DFT results

DFT-r2SCAN gives orthorhombic La4PtIn3 intermetallic (space group Pmm2, orthorhombic) a density of states within about 0.2 eV of the Fermi energy of 0.833 states/eV per atom. DFT-HSE06 gives rhombohedral chromium tin sulfide (CrSnS2) (space group R-3m, rhombohedral) (remark: not the ground state) a formation energy of -0.72 eV/atom. MS-B86bl gives trigonal Pd9CdIn2 intermetallic (space group P-3m1, trigonal) a density of states within about 0.4 eV of the Fermi energy of 0.831 states/eV per atom. HSE12s gives cubic ScCu4Ga intermetallic (space group F-43m, cubic) (remark: without LO-TO splitting) a highest optical phonon frequency at Γ of 319 cm^-1. SevenNet-l3i5 (machine-learned potential) predicts that Cs2InBr5 (space group P4/mmm) has a cell volume per atom of 44.3 Å3/atom. vdW-DF2 gives Pt3Cd (space group Pm-3m) (remark: doubtful) an average electron speed at the Fermi level of 3.507 10⁵ m/s. DFT-HSE06 gives monoclinic bismuth aluminum oxide (BiAlO3) (space group Cm, monoclinic) a formation energy of -2.09 eV/atom. MN15 predicts that CaBi2HfO6 (space group R3) (-2.4% biaxial strain in the (0001) plane) has a calculated direct band gap of 6.025 eV, an E_strain of 12.57 meV per atom and a direction-averaged in-plane stress σip (positive for tension) of -5.814 GPa. DFT-HSE06 predicts that monoclinic Nb3Si5As (space group C2, monoclinic) (lattice parameters set to Nb3Ge5As values) has a density of states within about 0.2 eV of the Fermi energy of 0.225 states/eV per atom. DFT-r2SCAN predicts that tetragonal rubidium potassium rhenium oxide (RbK2ReO4) (space group I-4, tetragonal) (remark: without LO-TO splitting) has a highest optical phonon frequency at Γ of 862 cm^-1. DFT-HSE06 gives triclinic Ba2Sr2Ti2Te7Se (space group P1, triclinic) (at 4 GPa) a calculated direct band gap of 1.275 eV. Experiment gives BN (hexagonal (h-BN), P63/mmc) a smallest direct gap of 6.4 eV (film, 300 K, photocurrent spectroscopy). DD-PBE0 predicts that BN (space group Fmm2) (+1.8% shear strain between [001] and [010]) has a calculated direct band gap of 6.759 eV.